Simulation summary

1. 10H-SiC in P3m1: r2SCAN volume 10.3 Å³ per atom; vs measured: volume = 10.34 Å³/atom (diffraction)
2. Ti2Co6B in Fm-3m: r2SCAN formation energy -0.30 eV per atom
3. YZnSn2 in P4/nmm, #129, +1.2% uniaxial strain along [100]: PET-MAD-S 1.6 (machine-learned potential) energy relative to the unstrained cell 0.801 meV/atom, uniaxial stress, positive in tension 0.956 GPa
4. FeSi-type RuSi in P213, #198, +0.75% biaxial strain in the (111) plane: HSE06 lattice constant a 4.700 Å, density 8.264 g/cm³, mean distance to the nearest neighbour 2.367 Å, shortest distance from Si to its first shell of neighbours 2.355 Å, longest distance from Si to its first shell of neighbours 2.937 Å; vs measured: unstrained RuSi (cubic, T^4, P213): a = 4.7 Å, density = 8.3 g/cm³
5. MnFe2Pt in I-4m2, #119, on the lattice of MoFe2Pt: r2SCAN magnetic moment 2.54 μB per atom
6. TiIn2AlO6 in R3, #146: r2SCAN volume 11.0 Å³ per atom
7. Cd2Sn2SiO8 in C2/m, at 5 GPa: HSE06@PBE computed smallest direct gap 2.733 eV
8. Pt3PdFe4 in P4mm, #99: PBEsol volume 13.3 Å³ per atom
9. CaTiSeO6 in P312, #149, on the lattice of CaGeSeO6: HSE06 computed smallest direct gap 4.265 eV
10. Ba2HfZrSb4 in P2/m: LDA computed band gap 0.00 eV
11. P4SeO7 in P-1, #2, at 2 GPa: r2SCAN+D3(BJ) (remark: doubtful) hole mass (harmonic mean over directions) 3.442 m_e
12. C34H20F4O2 in P-1, #2: HSE06+D3(BJ) computed smallest direct gap 1.741 eV